Computed values

At the PBEsol level, Mn3CoN (R3m) shows a density of states within about 0.2 eV of the Fermi energy of 1.494 states/eV per atom, a spin polarization near the Fermi level of 14.26 % and a maximum site-projected spin moment of 1.338 μB. According to PBEsol, TiSi2O6 (C222) (remark: without LO-TO splitting) has a highest-frequency Γ mode without LO–TO splitting of 1149 cm-1. In experiments on unstrained SiC (4H, P63mc), the band gap is 3.23 eV (300 K). At the GLLB-SC level, 10H-SiC (P3m1) (uniaxially strained by -1% along [0001]) shows a calculated Eg of 3.32 eV. At the GFN1-xTB (tight binding) level, Ge2Si (C2/m) (+1% biaxial strain in the (001) plane) shows a calculated Eg of 0.25 eV. Experiment gives LaScO3 (Pnma) a band gap of 6.0 eV (onset of optical conductivity). At the PBE level, orthorhombic LaScO3 (Pnma) shows a calculated lowest direct bandgap of 3.916 eV. At the PET-OMat-S (machine-learned potential) level, Th2Ag (I4/mcm) shows a min. optical phonon freq. at Γ (imag. as negative) of 47.94 cm-1. At the revPBE level, c-HfO2 shows an average electron effective mass of 0.85 m_0. At the PBEsol level, Sn3SiSe8 (C2/m) shows a mean bond length between the Sn site and its 6 nearest neighbours of 2.726 angstrom. At the PBEsol level, Ba2SnPbO6 (P4/mmm) shows a volume per atom of 14.9 Å³ per atom. According to LDA, wurtz-stannite MgCu2SiSe4 (uniaxially strained by -4.5% along [100]) has an orientationally averaged effective hole mass (harmonic average) of 0.335 m_0. According to PBEsol, InGa5N4As2 (Cm) (+1.5% uniaxial strain along [010]) (remark: doubtful) has a density of states within about 0.4 eV of the Fermi energy of 0.037 states/eV per atom. According to WC, IrCu (Pm-3m) (remark: doubtful) has a density of states within about 0.2 eV of the Fermi energy of 1.548 states/eV per atom and a maximum site-projected spin moment of 0.378 μB.